Computed values

r2SCAN+D3(BJ) gives Zr$_{4}$TaS$_{10}$ (C2/m) a volume of 21.9 A^3/atom.
LDA predicts that KNaLiRhH6 (F-43m) has a volume of 10.1 A^3/atom.
PET-OMat-S (machine-learned potential) predicts that γ′-TaCo$_{3}$ has a volume of 12.0 A^3/atom. In experiments on it, the volume is 12.36 Å³/atom (diffraction).
r2SCAN gives Sr2Ag2ZrS5 (C2/m) a volume of 22.6 A^3/atom.
r2SCAN+SOC gives IrCu (Fddd) a volume of 13.0 A^3/atom.
PET-OMat-S (machine-learned potential) predicts that CsRb$_{2}$Ag$_{3}$P$_{2}$ (R-3m) has a volume of 31.1 A^3/atom.
MACE-MPA-0 (machine-learned potential) predicts that CrMn5 (Amm2) has a volume of 11.3 A^3/atom.
PBEsol predicts that Hf9Ta2NbO3 (P-3m1) has a volume of 17.0 A^3/atom.
r2SCAN+D3(BJ) gives ordered AgBr$_{0.5}$Cl$_{1.5}$ (Pm) a volume of 24.6 A^3/atom.
PET-OMat-S (machine-learned potential) gives Sr$_{2}$SbSnP (P2$_{1}$/m) a volume of 34.2 A^3/atom.
r2SCAN gives HfTiZr$_{2}$Ni$_{2}$Si$_{6}$ (Cm) a volume of 15.6 A^3/atom.
r2SCAN predicts that CaNi$_{4}$Si$_{2}$ (I4/mcm) has a volume of 13.3 A^3/atom.
PBEsol predicts that Sr$_{2}$CuO$_{3}$ (Immm) has a volume of 14.3 A^3/atom. When Sr2CuO3 (Immm) is measured, the volume is 14.54 Å³/atom (diffraction).
r2SCAN gives Mn2Fe2Co (R-3m) a volume of 10.1 A^3/atom.
r2SCAN predicts that BaSr$_{3}$In$_{4}$P$_{4}$ (I4mm) has a volume of 30.1 A^3/atom.
PBEsol gives ZnHfO$_{3}$ (Pnma) a volume of 11.1 A^3/atom.